Simulation summary

Formula  Symmetry  System  Theory  Remark  Result  measured
VTi3O8  Cm, no. 8  -1% biaxial strain in the (001) plane  MACE-MPA-0+D3(BJ) (machine-learned potential)  -  energy relative to the unstrained cell 2.076 meV/atom; mean in-plane stress, positive in tension -2.776 GPa  -
NaY2FeO6  R-3  -  r²SCAN  -  calculated band gap 1.3 eV  -
La2MoN2O2  P-6m2  -  MACE-MPA-0 (machine-learned potential)  -  lowest optical phonon at the zone centre (negative if imaginary) 11.15 cm⁻¹  -
C40 vanadium disilicide  -  +3% biaxial strain in the (0001) plane  r²SCAN  -  density of states within about 0.2 eV of the Fermi level 0.510 states/eV per atom  -
Ba2ZnTeO6  Fm-3m  +1% biaxial strain in the (001) plane  GGA-PBEsol  -  lowest optical phonon at the zone centre (negative if imaginary) 97.64 cm⁻¹  -
monoclinic NiP2  C2/c  -  WC  doubtful: the gap is so narrow that the bands may be inverted  mean electron effective mass 0.09 electron masses  -
Pb4MgSe3Te2  Cm, no. 8  +0.75% shear strain between [100] and [010]  HSE06@PBE  -  calculated smallest direct gap 1.312 eV  -
paraelectric lithium niobate  R-3c, no. 167  -  GGA-PBEsol  -  lattice constant a 5.183 Å; lattice constant c 13.65 Å; density 4.638 g/cm³; mean distance to the nearest neighbour 1.970 Å; shortest distance from O to its first shell of neighbours 1.967 Å; longest distance from O to its first shell of neighbours 1.981 Å  a = 5.138, c = 13.499 Å (diffraction); LiNbO3 (trigonal 3m, R3c): density 4.64 g/cm³ (single crystal)